Simulation summary

crystal	symmetry	theory	result	lab value
Al1 As1 Te3 Zn3	#160	r2SCAN+rVV10	density 5.28 g/cm3; energy above the convex hull of competing phases 53 meV per atom; cohesive energy of the solid 2.92 eV atom⁻¹	-
Br1 Hg1 I1	#24	DFT-HSE06	calculated lowest direct bandgap 2.49 eV	Br1 Hg1 I1 (alloy, Cmc21): band gap 2.7 eV (approximate absorption edge from UV-vis diffuse reflectance)
intermetallic Ba4CdSn6	#187	r2SCAN+rVV10	magnetization M 0.0 Bohr magnetons per atom	-
barium lanthanum niobium oxide (BaLaNb2O6)	#225	DFT-r2SCAN	magnetization M 0.0 Bohr magnetons per atom	-